First-principles data

tetragonal FeMnNi4Pt2 (P-4m2), superlattice, 2/2 stacking by r2SCAN -> magnetic moment 1.31 μB/atom
trigonal Cu2MgPd3 (P-3m1) by LAK -> DOS near EF (about ±0.4 eV) 0.210 states/eV per atom
orthorhombic AgAsIn3SbSe2 (Pmm2), superlattice, 3/3 stacking by SOGGA -> calculated Eg 0.00 eV
monoclinic CuFe3Sb4Te4 (Pm) by r2SCAN (remark: not the ground state) -> magnetic moment 0.74 μB/atom
monoclinic GaIn3S2Se2 (Pm) by PBEsol -> hole effective mass (harmonic mean over directions) 0.378 m0
hexagonal close-packed lutetium by AM05 -> DOS near EF (about ±0.4 eV) 1.527 states/eV per atom
monoclinic CoMoNi3 (Cm) by PBEsol -> DOS near EF (about ±0.4 eV) 1.270 states/eV per atom, DOS spin polarization near EF -16.79 %, largest local magnetic moment (spin contribution) 0.683 μB
triclinic AlGe2Ni2Si (P1) by PBEsol -> DOS near EF (about ±0.4 eV) 0.249 states/eV per atom
tetragonal CoGe2V (P4/nmm) by HSE06 -> mean atomic volume 13.3 Å³ per atom
wurtzite MgO (P63mc) by optB86b-vdW -> mean atomic volume 11.9 Å³ per atom [experiment: MgO (Fm-3m): volume = 9.35 Å³/atom (300 K, diffraction)]
tetragonal AuMgPtTa (P4/mmm), superlattice, 2/2 stacking by r2SCAN -> mean atomic volume 16.6 Å³ per atom
monoclinic PdTaV (P21/m), superlattice, 2/2 stacking by PBEsol -> DOS near EF (about ±0.4 eV) 0.905 states/eV per atom
VSe2H, sheet, two layers, parallel, Se over Se by LDA -> interlayer binding energy of the bilayer 0.100 J/m²
monoclinic CoFe3Pd2 (P2/m) by vdW-DF2 -> DOS near EF (about ±0.4 eV) 0.785 states/eV per atom, DOS spin polarization near EF -40.25 %, largest local magnetic moment (spin contribution) 2.741 μB
monoclinic BiCl2O4PbSbSn (Cm), superlattice, 2/2 stacking by LAK -> mean atomic volume 19.9 Å³ per atom
tetragonal CNZr2 (P4/mmm), superlattice, 1/1 stacking by PBEsol -> DOS near EF (about ±0.4 eV) 0.255 states/eV per atom, polycrystalline shear modulus in the Voigt-Reuss-Hill approximation 184.5 GPa, Hill-averaged Young's modulus 445.5 GPa, Poisson's ratio νH in the Hill approximation 0.207, polycrystalline longitudinal elastic wave velocity vl 8.419 km s⁻¹, S-wave velocity of the polycrystalline material 5.115 km s⁻¹
hexagonal Cu3Ni3Sn2 (P-6m2), superlattice, 1/1 stacking by PET-OMat-S (machine-learned potential) -> mean atomic volume 13.6 Å³ per atom
orthorhombic Au3Ce2GaLa2 (Pmm2), superlattice, 1/1 stacking by PBEsol -> largest local magnetic moment (spin contribution) 0.793 μB
monoclinic F2SSc2Se (P21/m), superlattice, 2/2 stacking by PBEsol -> hole effective mass (harmonic mean over directions) 0.461 m0
orthorhombic GePdPtSiZr (C222), superlattice, 1/1 stacking by PBEsol -> mean atomic volume 16.3 Å³ per atom
Ge2SnPbC2 (Imm2), 1 + 1 superlattice by r2SCAN (remark: doubtful: the cells may differ in a second way, such as a distortion that only some of them made, so their differences needn't come from the stated change) -> DOS near EF (about ±0.4 eV) 0.248 states/eV per atom
monoclinic GeMg2O6Sn (C2/m), superlattice, 1/1 stacking by SCAN -> optical absorption threshold at 10 per micron 4.655 eV, reflectance at 589 nm 10.54 %, refractive index at a wavelength of 589 nm 1.961, imaginary part of the refractive index at 589 nm 0.000, refractive index at a wavelength of 193 nm 2.148, imaginary part of the refractive index at 193 nm 0.419
Hf2CTe (R3m) by HSE06 -> DOS near EF (about ±0.4 eV) 0.145 states/eV per atom
BaPbTi2S6 (P4/mmm), 1 + 1 superlattice by r2SCAN -> ρ_calc 4.783 g/cm³, mean NN distance 2.583 Å, cell length a 4.798 Å, lattice parameter c 9.542 Å, avg. distance from Ba to its 12 NNs 3.414 Å, avg. distance from Pb to its 12 NNs 3.358 Å